rock-salt ZrN in Fm-3m was studied in OFR2, where its lattice constant a equals 4.574 Å. When it is measured, a = 4.567 Å (NaCl type).
Within r²SCAN+D3, Mg2EuSb2 in No. 164 is found to have a lattice constant a of 4.672 Å and a lattice constant c of 7.641 Å. Experiment gives it a = 4.653, c = 7.667 Å (trigonal CaAl2Si2-type, single crystal, 6.6 K, single-crystal neutron diffraction).
Within DFT (PBEsol), cubic perovskite IrBaO3 is found to have a lattice constant a of 4.000 Å. In experiments on it, a = 4.101 Å (diffraction).
Within revTPSS, B2 GaNi in No. 221 is found to have a lattice constant a of 2.868 Å. Experimentally, it has a = 2.896 Å.
cubic BaF2 was studied in revPBE+D3, where its lattice constant a equals 6.255 Å. In experiments on it, a = 6.2 Å.
Within r²SCAN+D4, Pd3P2S8 in No. 164 is found to have a lattice constant a of 6.924 Å and a lattice constant c of 7.238 Å. Experimentally, it has a = 6.836, c = 7.239 Å (diffraction).
sulvanite NbCu3S4 was studied in r²SCAN-L, where its lattice constant a equals 5.503 Å. In experiments on it, a = 5.5 Å (X-ray diffraction).
Within PBE+D3, K3SbS4 in Cmc21 is found to have a lattice constant a of 10.566 Å, a lattice constant b of 11.172 Å and a lattice constant c of 7.627 Å. When K3SbS4 (Cmc21) is measured, a = 10.731, b = 11.279, c = 7.709 Å (powder, 295 K, synchrotron X-ray diffraction, on the paper's own axes).
V2ZnBa2O8 in No. 14 was studied in PBE0, where its lattice constant a equals 7.983 Å, its lattice constant b equals 16.234 Å, its lattice constant c equals 6.153 Å and its cell angle β equals 90.37 degrees.
Within hybrid DFT (HSE06), Ta2Tl4S11 in No. 2 is found to have a lattice constant a of 8.235 Å, a lattice constant b of 9.200 Å, a lattice constant c of 13.377 Å, a cell angle α of 72.09 degrees, a cell angle β of 88.92 degrees and a cell angle γ of 84.48 degrees.
Within rVV10, iridarsenite (IrAs2) is found to have a lattice constant a of 6.208 Å, a lattice constant b of 6.218 Å, a lattice constant c of 6.312 Å and a cell angle β of 112.89 degrees. Experimentally, it has a = 6.055, b = 6.072, c = 6.159 Å (powder, on the paper's own axes).
Within hybrid DFT (HSE06), alpha-KHF2 in No. 140 is found to have a lattice constant a of 5.690 Å and a lattice constant c of 6.852 Å. When it is measured, a = 5.681, c = 6.824 Å (tetragonal).
Within AM05, Pb3O4 in P42/mbc is found to have a lattice constant a of 8.925 Å and a lattice constant c of 6.692 Å. In the lab, it shows a = 8.815, c = 6.563 Å (tetragonal).
Within HSE06+D3, SrO2H2 in No. 62 is found to have a lattice constant a of 9.749 Å, a lattice constant b of 3.868 Å and a lattice constant c of 5.966 Å.
RbScSe2O6 in No. 186 was studied in hybrid DFT (HSE06), where its lattice constant a equals 5.610 Å and its lattice constant c equals 12.692 Å. Experimentally, RbScSe2O6 (P63mc) has a = 5.593, c = 12.233 Å (298 K, diffraction).
Within DFT (PBE), willemite (Zn2SiO4) is found to have a lattice constant a of 14.125 Å and a lattice constant c of 9.403 Å. As measured, it has a = 13.96, c = 9.34 Å (willemite).